DFT results

Crystal	Space group	System	Method	Volume [Å³/atom]	observed
CdInSbTe	R3m	-	LDA	34	-
BiYMg2O6	R3	-	vdW-DF3-opt2	12	-
Sn2PbBeTe4	P2/m	-	r2SCAN	30	-
K2N3Br	P4/mbm	-	mBEEF	22	-
CuAu2Si	P4/mmm	-	PBEsol	15	-
AlGaSc2N4	I-4	+1.6% biaxial strain in the (001) plane	r2SCAN	13	-
Hf2Ti2Al3	P6/mmm	-	PET-OMat-S (machine-learned potential)	18	-
KSePS	Cc	-	HSE06	30	-
delta-Sb2Te	-	+1.5% biaxial strain in the (10-10) plane	r2SCAN+D3(BJ)	32	-
SnZrS4	P3m1	1 + 1 superlattice	r2SCAN+rVV10	23	-
Si3GeN4	Pm	-	HSE06	13	-
Cu2SrO2	I4_1/amd	-2% uniaxial strain along [001]	PET-OMAD-S (machine-learned potential)	14	-
SnCu4Sb	P4/mmm	-	PBEsol	16	-
CuLaAg2	F-43m	-	LAK	23	-
ScAlN2	P4mm	-	PBEsol	10	-
CoFeB	Ima2	-	PBEsol	9	-
ε-Bi2O3	-	-3% biaxial strain in the (100) plane	PBEsol	17	unstrained Bi2O3 (Pccn): volume = 17.62 Å³/atom (293 K, diffraction)
AlGaN2	R3m	at 6 GPa	PET-OMAD-S (machine-learned potential)	11	-
Cu3WMg2	P4/mmm	-	r2SCAN+D3(BJ)	14	-
chalcopyrite ZnGeAs2	-	-3% uniaxial strain along [100]	PBEsol	22	unstrained ZnGeAs2 (I-42d): volume = 22.40 Å³/atom (diffraction)
Cu6SnWSe4S4	Imm2	-	PBEsol	21	-
Au2SrSi2	I4/mmm	-	optPBE-vdW	21	volume = 19.36 Å³/atom (diffraction)
chalcopyrite SnZnP2	-	-	PBEsol	22	-
LiHf	P4/nmm	-	r2SCAN+SOC	21	-
CuBS2	I-42d	-0.5% uniaxial strain along [110]	PBEsol	14	-
CuNiZn2	P4/mmm	-	vdW-DF-cx	12	-
HgMg2N2	C2/m	-	PBEsol	15	-
InGa2AlAs4	P-4m2	-	LDA	24	-
CdCN2	R-3m	+1.5% biaxial strain in the (11-20) plane	PBEsol	13	unstrained CdCN2 (R-3m): volume = 13.10 Å³/atom (diffraction)
LiSO3F	C2/m	-	HSE06+D3(BJ)	13	volume = 13.50 Å³/atom (diffraction)
Os2SrO6	P-31m	-	LDA+U	13	-
Mg3NiO4	Pm-3m	+3% uniaxial strain along [110]	PBEsol	9	-